Q: What does hybrid DFT (HSE06) give for In2PAs (P-4m2, tetragonal)?
A: The calculated minimum direct energy gap is 0.963 eV.

Task: estimate the HSE06@PBE result for Si2GeO6 (C222, orthorhombic) (biaxial ε_∥ = +2.4%, (100) plane).
Answer: calculated minimum direct energy gap 6.110 eV

Task: estimate the PBE0@PBE result for Al3InN4 (Pm-3m, cubic) (under uniaxial strain of -2% in the [110] direction).
Answer: calculated minimum direct energy gap 5.399 eV

Q: What does DFT (r2SCAN) give for KAlMo2O8 (P-3m1, trigonal)?
A: The calculated minimum direct energy gap is 4.322 eV.

Task: estimate the PBE0 result for CaScNH2 (P-6m2).
Answer: calculated minimum direct energy gap 2.437 eV

Task: estimate the HSE06@PBE result for Sn2HfZrO6 (Fm-3m, cubic).
Answer: calculated minimum direct energy gap 2.735 eV

Q: What does HSEsol give for SnZnO2 (P4mm) (at 6 GPa)?
A: The calculated minimum direct energy gap is 2.190 eV.

Task: estimate the DFT (PBEsol) result for BaSrTi2O6 (P4/mmm, tetragonal) (constrained to the BaSrZr2O6 lattice).
Answer: calculated minimum direct energy gap 1.685 eV
In the lab, BaSrTi2O6 (alloy, Pm-3m) shows a smallest direct gap of 3.96 eV (film, optical transmittance).